Calculated properties

orthorhombic NbMo in Cmmm by MACE-MPA-0 (machine-learned potential) (remark: without LO-TO splitting) → highest optical phonon frequency at Γ 226 cm^-1
tetragonal YGaN2 in P-4m2 by PBE (remark: without LO-TO splitting) → highest optical phonon frequency at Γ 583 cm^-1
cubic NaLaSn2O6 in Fm-3m by PBE (remark: without LO-TO splitting) → highest optical phonon frequency at Γ 813 cm^-1
trigonal Au2ClBr in P3m1 by PET-OMat-S (machine-learned potential) (remark: without LO-TO splitting) → highest optical phonon frequency at Γ 262 cm^-1
tetragonal Sr2FeNiO6 in P4/mmm by MACE-MPA-0 (machine-learned potential) (remark: without LO-TO splitting) → highest optical phonon frequency at Γ 468 cm^-1
Cd2Zn3S3Se2 in R3m by WC (remark: without LO-TO splitting) → highest optical phonon frequency at Γ 333 cm^-1
trigonal BiPTe2 in P3m1 by PBE+D3(BJ) (remark: without LO-TO splitting) → highest optical phonon frequency at Γ 254 cm^-1
trigonal In2GaSb3 in P3m1 by PET-OMAD-S (machine-learned potential) (remark: without LO-TO splitting) → highest optical phonon frequency at Γ 201 cm^-1
cubic La3Sn in Pm-3m by PET-OMat-S (machine-learned potential) (remark: without LO-TO splitting) → highest optical phonon frequency at Γ 98 cm^-1
cubic ScTiCo4 in F-43m by SevenNet-0 (machine-learned potential) (remark: without LO-TO splitting) → highest optical phonon frequency at Γ 380 cm^-1
t-Te, +1.5% biaxial strain in the (10-10) plane by PBEsol (remark: without LO-TO splitting) → highest optical phonon frequency at Γ 123 cm^-1 [expt.: unstrained Te (P3221): highest zone-centre phonon 141 cm⁻¹ (Raman at room temperature)]
trigonal CsRbI2 in P-3m1 by PBE (remark: without LO-TO splitting) → highest optical phonon frequency at Γ 76 cm^-1
NaTaS3 in R3c by PBE (remark: without LO-TO splitting) → highest optical phonon frequency at Γ 459 cm^-1
Al3GaP2As2 in Fmm2 by PBE (remark: without LO-TO splitting) → highest optical phonon frequency at Γ 406 cm^-1
tetragonal Si2GeSn in P-4m2, -1% biaxial strain in the (110) plane by GFN1-xTB (tight binding) (remark: without LO-TO splitting) → highest optical phonon frequency at Γ 356 cm^-1
B2 IrAl by AM05 (remark: without LO-TO splitting) → highest optical phonon frequency at Γ 300 cm^-1
antifluorite K2Se in Fm-3m, on the lattice of K2S by r2SCAN+D3(BJ) (remark: without LO-TO splitting) → highest optical phonon frequency at Γ 159 cm^-1
rhombohedral Sc2PbSnO6 in R-3 by LDA (remark: without LO-TO splitting) → highest optical phonon frequency at Γ 680 cm^-1
NiCuZn2 in Pmmm, +1.2% biaxial strain in the (010) plane by PET-OMat-S (machine-learned potential) (remark: without LO-TO splitting) → highest optical phonon frequency at Γ 231 cm^-1
Ba2TiRuO6 in Fm-3m by MACE-MPA-0 (machine-learned potential) (remark: without LO-TO splitting) → highest optical phonon frequency at Γ 691 cm^-1
Mo4CP2 in P-62m by SevenNet-l3i5 (machine-learned potential) (remark: without LO-TO splitting) → highest optical phonon frequency at Γ 523 cm^-1
orthorhombic Pt3HgO6 in Cmmm by MACE-MPA-0 (machine-learned potential) (remark: without LO-TO splitting) → highest optical phonon frequency at Γ 590 cm^-1
CuAu-type NaBi, at 1.5 GPa by PBEsol (remark: without LO-TO splitting) → highest optical phonon frequency at Γ 179 cm^-1
alpha-Ga2O3 in R-3c, -1.2% biaxial strain in the (0001) plane by r2SCAN (remark: without LO-TO splitting) → highest optical phonon frequency at Γ 716 cm^-1 [expt.: Ga2O3 (corundum, R-3c): highest zone-centre phonon 686.7 cm⁻¹ (film, Raman scattering)]
NiMo2 in I4/mmm by PET-OMat-S (machine-learned potential) (remark: without LO-TO splitting) → highest optical phonon frequency at Γ 199 cm^-1
rhombohedral SbAlP2 in R3m by PET-MAD-S 1.6 (machine-learned potential) (remark: without LO-TO splitting) → highest optical phonon frequency at Γ 503 cm^-1
wurtzite ZnS in P63mc, +2.4% biaxial strain in the (0001) plane by PBE (remark: without LO-TO splitting) → highest optical phonon frequency at Γ 315 cm^-1 [expt.: unstrained ZnS (F-43m): highest zone-centre phonon 276.9 cm⁻¹ (inelastic neutron scattering at room temperature)]
monoclinic InSe by LDA (remark: doubtful: it relaxed to a cell whose proportions differ from the given one's by over 8%; without LO-TO splitting) → highest optical phonon frequency at Γ 220 cm^-1 [expt.: InSe (gamma (layered), R3m): highest zone-centre phonon 227 cm⁻¹ (Raman)]
monoclinic TaNb2VO10 in Pm by PET-OMAD-S (machine-learned potential) (remark: without LO-TO splitting) → highest optical phonon frequency at Γ 974 cm^-1
tetragonal FeS in P4/nmm, +1.6% biaxial strain in the (001) plane, other dimensions held by PBE+D3(BJ) (remark: without LO-TO splitting) → highest optical phonon frequency at Γ 405 cm^-1
hexagonal-diamond Ge in P63/mmc, +3.6% shear strain between [11-20] and [0001] by AM05 (remark: without LO-TO splitting) → highest optical phonon frequency at Γ 298 cm^-1 [expt.: unstrained Ge (4-layer polytype, P63/mmc): highest zone-centre phonon 299 cm⁻¹ (powder, Raman)]
trigonal GaAlP2 in P3m1, at 8 GPa by r2SCAN (remark: without LO-TO splitting) → highest optical phonon frequency at Γ 495 cm^-1